With DFT (PBEsol), we obtain for ordered La₄BiTe₂Se₀.₅S₀.₅ (C2/m, No. 12) (remark: without LO-TO splitting) a highest zone-center phonon of 219 cm⁻¹.

Calculations on Hf4Rh4Sb3As (P-43m) with DFT (r2SCAN) yield a hole mass (harmonic mean over directions) of 0.324 m_e.

Calculations on Cl2 O2 Pb2 Zn1 (C2/m, No. 12) with rev-vdW-DF2 yield an electron effective mass of 0.47 electron masses.

Calculations on cesium magnesium bismuth bromide (CsMgBiBr₆) (P-31c, No. 163) with PET-MAD-S 1.6 (machine-learned potential) yield a shear modulus (Hill average) of 5.16 GPa, a Young's modulus (Hill average) of 13.99 GPa, an elastic constant C11 of 26.92 GPa, an elastic constant C12 of 14.12 GPa, an elastic constant C13 of 11.92 GPa and an elastic constant C33 of 18.40 GPa.

Calculations on HgIn4Sb4Se (R3m) (+0.8% uniaxial strain along [11-20]) with DFT (r2SCAN) yield a volume of 34 Å³ per atom.

With TM, we obtain for cubic perovskite SrNbO3 (Pm-3m) (+0.8% biaxial strain in the (111) plane) a volume of 13 Å³ per atom. Experiment gives unstrained SrNbO3 (Pnma) a volume of 13.07 Å³/atom (diffraction).

With v2-sregTM, we obtain for TiMoMn₄ intermetallic (F-43m, No. 216) (under biaxial strain of +0.8% in the (001) plane) (remark: doubtful: the average over energy may be far from the value at the Fermi level itself, and can even change the other way) a density of states within about 0.2 eV of the Fermi level of 1.520 states/eV per atom.

Calculations on ordered PtGe₀.₅Sn₀.₅ (Pmmn, No. 59) with DFT (PBEsol) yield a volume of 18 Å³ per atom.

Calculations on scandium gold sulfide (Sc₂AuS) (Cmcm, No. 63) with DFT (r2SCAN) yield a formation energy of -1.5 eV per atom.

Calculations on cadmium tin sulfide (Cd₄SnS₅) (R-3m, No. 166) with MACE-MPA-0 (machine-learned potential) yield a lowest optical phonon at the zone centre (negative if imaginary) of 42.64 cm⁻¹.

Calculations on MgGe2 (R-3m) with hybrid DFT (HSE06) (remark: doubtful: it includes the strain energy of another functional's geometry) yield a formation energy of 0.0 eV per atom.

Calculations on Pb6S2SeTe3 (Pmmm) with DFT (r2SCAN) yield a volume of 32 Å³ per atom.

With DFT (LDA), we obtain for ScCrO4 (I41/amd) (started as I41/amd) a magnetic moment of 0.2 μB per atom.

Calculations on CaPdSn₄ intermetallic (Cmcm, No. 63) with DFT (PBEsol) yield a volume of 24 Å³ per atom.

Calculations on C7H5NO5 (P-1) (-0.75% biaxial strain in the (001) plane) with r2SCAN+D3(BJ) (remark: doubtful) yield an electron effective mass of 3.45 electron masses.

Calculations on Mg3 Se1 Sn1 Te3 (R3m, No. 160) with MACE-MPA-0 (machine-learned potential) yield an elastic constant C44 of 25.99 GPa, a Poisson's ratio (Hill average) of 0.270, a longitudinal speed of sound in a polycrystal of 3.811 km/s, a transverse speed of sound in a polycrystal of 2.140 km/s and an elastic Debye temperature of 236.4 K.

With GFN1-xTB (tight binding), we obtain for InGa4As5 (Cm) an elastic Debye temperature of 258.4 K.

Calculations on Pt3In (I4/mmm) (+1.6% uniaxial strain along [110]) with HSE03 yield a calculated band gap of 0.0 eV. When unstrained Pt3In (Cu3Au type, Pm-3m) is measured, the band gap is 0 eV (a metal, no gap).

With hybrid DFT (HSE06), we obtain for barium manganese molybdenum oxide (Ba₂MnMoO₆) (P4/mmm, No. 123) a magnetic moment of 0.4 μB per atom.

With PET-OMat-S (machine-learned potential), we obtain for potassium thallium bismuth hydride (KTlBiH) (P3m1, No. 156) (fixed KInBiH cell) a bulk modulus of 18 GPa.

Calculations on SrYAgSe3 (Cmcm) (+1.5% biaxial strain in the (100) plane, other dimensions held) with MACE-MPA-0 (machine-learned potential) yield an energy relative to the unstrained cell of 3.233 meV/atom and a mean in-plane stress, positive in tension of 1.274 GPa.

With DFT (r2SCAN), we obtain for CoPd₃Sn₄ intermetallic (P-3m1, No. 164) (fixed CoCu₃Sn₄ cell) a bulk modulus of 169 GPa.

With DFT (r2SCAN), we obtain for Ca1 I6 Rb1 Sb1 (P312, No. 149) a volume of 49 Å³ per atom.

With HSE03, we obtain for strontium scandium tantalum oxide (Sr₂ScTaO₆) (P4/mmm, No. 123) a calculated smallest direct gap of 2.580 eV.

With DFT (r2SCAN), we obtain for CdAsP (I212121) a formation energy of -0.1 eV per atom.

With PET-OMat-S (machine-learned potential), we obtain for Zr₆Mo intermetallic (R-3, No. 148) (remark: without LO-TO splitting) a highest zone-center phonon of 171 cm⁻¹.

Calculations on C₇H₅Br₂NO₂ (P-1, No. 2) (uniaxial strain ∥ [010]: +2%) with DFT (LDA) yield a calculated band gap of 2.7 eV.

Calculations on strontium manganese nitride (SrMn₂N₃) (Cmcm, No. 63) (under biaxial strain of -2.25% in the (010) plane) with PBEsol+DMFT yield a largest lasting moment of a d shell in the paramagnet of 0.612 μB, a largest instantaneous moment of a d shell of 1.985 μB and a mass enhancement of the quasiparticles of 1.646.

With DFT (r2SCAN), we obtain for magnesium indium tin antimonide (MgInSnSb) (P4mm, No. 99) (uniaxial strain ∥ [001]: +1.5%) a lattice constant a of 3.343 Å, a lattice constant c of 9.248 Å, a density of 6.099 g/cm³, a mean distance to the nearest neighbour of 3.168 Å, a shortest distance from Mg to its first shell of neighbours of 3.086 Å and a longest distance from Mg to its first shell of neighbours of 3.343 Å.

With PBEsol+DMFT, we obtain for manganese cobalt silicide (Mn₂Co₃Si) (Cmmm, No. 65) ((001) in-plane biaxial strain of +3%, no out-of-plane cell relaxation) a largest lasting moment of a d shell in the paramagnet of 3.556 μB and a largest instantaneous moment of a d shell of 3.714 μB.

With PBEsol+SOC, we obtain for WFe₃ intermetallic (P4/mmm, No. 123) a calculated band gap of 0.0 eV.

With SevenNet-0 (machine-learned potential), we obtain for Sc2Ta2BC2 (P1) a bulk modulus of 136 GPa.